Simulation summary

- calcium monoaluminate [No. 182]: DFT-PBEsol (remark: doubtful) directional harmonic mean hole mass ⟨1/mh*⟩⁻¹ 1.639 m_e
- SrScCuTe3 [Cmcm]: DFT (r2SCAN) (remark: without LO-TO splitting) highest phonon wavenumber at q = 0 (without LO–TO splitting) 221 cm^-1
- Cs2H2SSe [Pm], on the lattice of Rb2H2SSe: WC calculated minimum direct band gap 2.955 eV
- silver thioaluminate [No. 156], under biaxial strain of +0.75% in the (11-20) plane: PET-OMAD-S (machine-learned potential) volume 18.0 Å3/atom; vs observed: unstrained AgAlS2 (P3m1): volume 18.14 Å³/atom (diffraction)